First-principles data

When ordered BaTeSe0.5S0.5 (space group P1) (ε_biax = -1.2% in the (001) plane) is calculated with r²SCAN, the volume is 36.4 Å³/atom.
We ran GGA-PBEsol on alpha-Sn (space group Fd-3m) (-3% uniaxial strain along [110]) and found that its density of states within about 0.2 eV of the Fermi level is 0.076 states/eV per atom, its energy relative to the unstrained cell is 5.220 meV/atom and its uniaxial stress, positive in tension is -1.593 GPa.
When F6NiSn (space group R-3) (under 2.5 GPa pressure) is calculated with LDA+U, the largest spin moment on one atom is 1.837 μB.
We ran r²SCAN on AsB3GaN3 (space group P3m1) and found that its density is 4.958 g/cm³, its mean distance to the nearest neighbour is 1.686 Å, its lattice constant a is 2.946 Å, its lattice constant c is 9.764 Å and its mean distance from the B site to its first shell of neighbours is 1.717 Å.
When GeHfNi (space group P63mc) is calculated with r2SCAN+rVV10, the volume is 15.3 Å³/atom.
When C2Ga2Mn3V (space group P3m1) is calculated with GGA-PBEsol, the bulk modulus is 193 GPa.
When MoBr3 (space group R-3c) is calculated with GGA-PBEsol (remark: not the ground state; without LO-TO splitting), the highest zone-center phonon is 221 cm-1.
When chalcopyrite AgGaSe2 (space group I-42d) (at 6 GPa) is calculated with B3PW91, the calculated smallest direct gap is 1.890 eV. Experimentally, AgGaSe2 (chalcopyrite, I-42d) at ambient pressure has a band gap of 1.85 eV.
We ran WC on CHf2In MAX phase (under 8 GPa pressure) and found that its calculated band gap is 0.00 eV. Measurements on CHf2In (211 MAX phase, P63/mmc) at ambient pressure find a band gap of 0 eV (a metal, no gap).
We ran HSE06+BSE on ordered Si1.5Ge1.5N4 (space group R-3m) and found that its refractive index at 589 nm with excitons is 2.365.
We ran N12 on AlGeNi (space group F-43m) (under 16 GPa pressure) (remark: without LO-TO splitting) and found that its highest zone-center phonon is 352 cm-1.
We ran r2SCAN0 on LuNa3O3 (space group Pm-3m) and found that its calculated smallest direct gap is 4.041 eV.
When B6Si (space group R-3m) is calculated with HISS, the volume is 9.2 Å³/atom. In experiments on B6Si (Pm-3m), the volume is 10.06 Å³/atom (diffraction).
When AsCa2MgSb (space group Cmc21) is calculated with r²SCAN, the lowest optical phonon at the zone centre (negative if imaginary) is 65.45 cm⁻¹, the mean electronic relative permittivity is 8.378 and the long-wavelength refractive index (mean over directions) is 2.894.
We ran r²SCAN on Ag2GeHgSSe2Te (space group P1) and found that its volume is 26.9 Å³/atom.
When ordered Hf0.25Zr0.5Ti0.25O2 (space group I-42m) (ε_biax = +2% in the (001) plane) is calculated with GGA-PBEsol, the lowest optical phonon at the zone centre (negative if imaginary) is 85.09 cm⁻¹.
We ran HSE06 on C2Fe (space group Immm) and found that its density of states within about 0.4 eV of the Fermi level is 0.039 states/eV per atom.
We ran LDA on CoIrSi4Ta2Zr2 (space group C222) and found that its density of states within about 0.4 eV of the Fermi level is 0.866 states/eV per atom, its spin polarisation near the Fermi level is -3.25 % and its largest spin moment on one atom is 0.460 μB.
When AlMg2Pd2 (space group Immm) (uniaxial strain ∥ [001]: +1.5%, transverse dimensions constant) is calculated with TASK, the density of states within about 0.2 eV of the Fermi level is 0.341 states/eV per atom.
We ran r²SCAN on GeMgS4Zn (space group I-4) (uniaxial strain ∥ [110]: +2.4%, transverse dimensions constant) and found that its energy relative to the unstrained cell is 3.232 meV/atom and its uniaxial stress, positive in tension is 1.945 GPa.
When ordered ScSe0.5S0.5 (space group P63/mmc) is calculated with optB88-vdW, the formation energy is -1.97 eV/atom.
We ran MACE-MPA-0 (machine-learned potential) on CoFe2Mn2Ni (space group P4mm) and found that its bulk modulus is 165 GPa.
When AsScSe (space group I4/mmm) is calculated with r²SCAN, the shear modulus (Hill average) is 51.44 GPa, the Young's modulus (Hill average) is 129.5 GPa, the elastic constant C11 is 169.7 GPa, the elastic constant C12 is 76.93 GPa, the elastic constant C13 is 42.20 GPa and the elastic constant C33 is 151.6 GPa.
We ran optB88-vdW on AuCuGa2Te4 (space group I-42m) and found that its formation energy is -0.19 eV/atom.
When K3Lu2Te6Y (space group C2/m) is calculated with HSE06 (remark: doubtful), the electron effective mass is 0.46 m_e.
We ran LDA on CuMgTiZn (space group F-43m) (under 15 GPa pressure) and found that its calculated band gap is 0.00 eV.
We ran rMS-RPBEl on BaSrIn2 (space group P4/mmm) and found that its density of states within about 0.2 eV of the Fermi level is 0.551 states/eV per atom and its mean Fermi velocity is 6.070 10⁵ m/s.
We ran ωB97X on AuInS2 (space group R-3m) (uniaxial strain ∥ [0001]: +2%, transverse dimensions constant) and found that its calculated band gap is 6.07 eV.
We ran LDA on antiperovskite Co3NPd and found that its density of states within about 0.2 eV of the Fermi level is 1.036 states/eV per atom, its spin polarisation near the Fermi level is -68.70 % and its largest spin moment on one atom is 1.504 μB. In the lab, Co3NPd (Pm-3m) shows an ordered moment of 1.2 μB (film, for Co, magnetometry).
When Ir3Rh3V2 (space group P-6m2) is calculated with HSE12s, the density of states within about 0.2 eV of the Fermi level is 0.389 states/eV per atom.
When Ru7Ti (space group P-6m2) is calculated with BEEF-vdW, the volume is 14.2 Å³/atom.
We ran r²SCAN on Al2NP (space group P3m1) (ε_biax = -0.5% in the (0001) plane) and found that its lowest optical phonon at the zone centre (negative if imaginary) is 87.58 cm⁻¹.